Calculated properties

PBE hop and exchange barriers with kinetic Monte Carlo predicts that Pd/Pd(100) (ε = +2%, T = 720 K, F = 100 ML/s) has a fraction of atoms exchanged into the seed layer of 0.0 %.
HSE06, with the vacuum from r2SCAN+rVV10 predicts that the (0001) trigonal Pb2Cd(BO3)2 surface (P-3) (against: CdTe) has a HSE06 depth of the valence band maximum below the vacuum level of 5.45 eV and an electron affinity (EA) from the HSE06 hybrid functional of 1.16 eV.
PBE predicts that tetragonal PtTl2 (I4/mcm) has a volume per atom of 23.4 Å^3/atom. Experiment gives it a volume of 21.58 Å³/atom (diffraction).
r2SCAN gives tetragonal BaHo3Ir3 (P4/nmm) a D_calc of 11.97 g/cm3, a ΔE vs. competing phases of 53 meV/atom and a N(EF) of 0.42 per eV per atom.
r2SCAN predicts that Ni3B12S8 (R-3m) has a magnetic moment of 0.00 Bohr magnetons per atom.
r2SCAN+rVV10 predicts that Tl2Ti2O7 (Fd-3m) has a magnetic moment of 0.00 Bohr magnetons per atom.
r2SCAN predicts that the hydrogen interstitial (H_i) in hexagonal Mg3Pd (P63cm) has a H binding energy (one added atom) of 0.09 eV, an excess volume of the cell with one added H atom over the pristine cell of 2.2 Å3 and a Δμ_tot of the cell upon incorporation of a single H atom of 0.00 μ_B.
HSE06+D3 gives monoclinic In(TeO3)Br (P21/c) a ΔEf of -1.22 eV per atom.
r2SCAN predicts that rhombohedral Na3TbCl6 (R-3) (remark: 4f levels left out) has a theoretical E_gap of 5.92 eV.
VASP (PBEsol, Makov-Payne) predicts that Sn-adjacent fourfold vacancy in the HfO2 lattice at a Δμ(O) of −3.9 eV has a trap depth Et for the first electron of 2.02 eV, an optical detrapping energy of the first captured electron of 3.41 eV and an effective Hubbard U of the defect of -0.494 eV.
r2SCAN gives tetragonal BaPrFe2Si6 (P4mm) a D_calc of 5.20 g/cm3, a ΔE vs. competing phases of 197 meV/atom and a N(EF) of 0.34 per eV per atom.
PBE gives rhombohedral CsTh4As5 (R-3m) a volume per atom of 30.6 Å^3/atom.